First-principles data

LiY2NbO6 [P21/c]
functional: r2SCAN meta-GGA
ΔHf: -3.34 eV per atom

Na2TiCl4 [Pbam]
functional: r2SCAN+U
site magnetic moment (max.): 1.57 μB
saturation magnetization: 0.00 T
energy of the lowest non-ferromagnetic order relative to the ferromagnetic state: -8 meV per magnetic atom

Na4SiS4 [P-421c]
functional: r2SCANh
ΔHf: -1.28 eV per atom

CsScMo2O8 [P-3m1], without spin polarization
functional: r2SCAN meta-GGA
ΔHf: -2.59 eV per atom

KCaAs [F-43m]
functional: r2SCAN+rVV10
theoretical energy band gap: 2.51 eV

Sr3SbCl3 [Pm-3m]
functional: HSEsol
net spin moment: 0.00 μB per atom

(SBrF2)(BF4) [P-1]
functional: r2SCAN+D4
ρ_calc: 2.66 g/cc
E_compound − E_competing phases: 31 meV atom⁻¹

ScInF6 [Fm-3m]
functional: r2SCAN0
ΔHf: -3.65 eV per atom

double perovskite Sr2InTaO6
functional: HSE06 hybrid DFT
ΔHf: -2.77 eV per atom

Ba3NS [C2/m]
functional: HSE06 hybrid DFT
theoretical energy band gap: 0.00 eV

ThNi8BeSi4 [I4/mcm]
functional: PBEsol, at 300 K with vibrations
vibrationally corrected PBEsol equilibrium volume at 300 K: 12.00 A^3/atom

CaTa2O6 [Pmc21], compare: structure
functional: DFT (PBE)
volume per atom (PBE): 13.27 A^3/atom
PBE formation energy: -2.993 eV per atom
measured: CaTa2O6 (Pnma): volume = 12.41 Å³/atom (diffraction)

NiCuHg4 [P4/mmm]
functional: r2SCAN meta-GGA
shear modulus G: 30 GPa
elastic modulus: 79 GPa

KV3Te3 [P-1]
functional: r2SCAN meta-GGA
net spin moment: 0.00 μB per atom

EuBeSbO5 [C2/c]
functional: r2SCAN meta-GGA
ρ_calc: 6.48 g/cc
E_compound − E_competing phases: 60 meV atom⁻¹
cohesive energy Ec: 5.27 eV per atom

Mg3Be2Te5 [Cmc21], gap: HSE06, wavelength: 589, thickness: 500
functional: PBE with spin-orbit coupling, by independent particles and with the shift to HSE06's gap, at 589 nm
index of refraction at λ = 589 nm with spin–orbit interaction (if hν is below the direct bandgap): 2.64
SOC-included birefringence at 589 nm (if the photon energy is less than the direct gap): 0.021

Ni(ClO4)2 [R-3]
functional: DFT (HSE06)
bandgap of the HSE06 calculation used as input to G0W0: 5.51 eV

Cs2TlAlH6 [Fm-3m]
functional: r2SCAN meta-GGA
theoretical energy band gap: 1.47 eV

double perovskite Ba2CaMoO6
functional: r2SCAN meta-GGA
bulk modulus: 123 GPa

Sc2Ni6B [Fm-3m]
functional: DFT (PBE)
net spin moment: 0.00 μB per atom

stannite-type Cu2CdSiTe4
functional: r2SCAN meta-GGA
ρ_calc: 5.77 g/cc
E_compound − E_competing phases: 7 meV atom⁻¹
cohesive energy Ec: 3.06 eV per atom
measured: density = 5.8811 g/cm³ (tetragonal, calculated from X-ray cell)

CdFeS2 [I-42d]
functional: r2SCAN meta-GGA
net spin moment: 0.00 μB per atom

M-fergusonite DyTaO4
functional: HSE06 hybrid DFT
ρ_calc: 9.24 g/cc
E_compound − E_competing phases: 6 meV atom⁻¹

ScZrMnNi3 [R3m]
functional: r2SCAN meta-GGA
ΔHf: -0.40 eV per atom

Co3RuO6 [R3]
functional: r2SCAN+U
net spin moment: 0.30 μB per atom

CuMnO3 [Cmc21]
functional: r2SCAN meta-GGA
ΔHf: -1.37 eV per atom

Cs2NaTiBr6 [Fm-3m]
functional: r2SCAN+rVV10
site magnetic moment (max.): 0.85 μB
saturation magnetization: 0.00 T
energy of the lowest non-ferromagnetic order relative to the ferromagnetic state: -1 meV per magnetic atom

MoBS3 [P-3m1]
functional: r2SCAN+rVV10
ρ_calc: 4.14 g/cc
cohesive energy Ec: 5.08 eV per atom

Zr3Rh2IrBi3 [Imm2]
functional: r2SCAN+rVV10
atomic volume: 21.8 A^3/atom

LaNiSi [I41md]
functional: r2SCAN meta-GGA
ΔHf: -0.73 eV per atom

TiS2 [Pbcn]
functional: DFT (PBE)
theoretical energy band gap: 0.36 eV
measured: TiS2 (1T, P-3m1): band gap = 0.17 eV

TaMoTe4 [Pmma]
functional: r2SCAN+rVV10
net spin moment: 0.00 μB per atom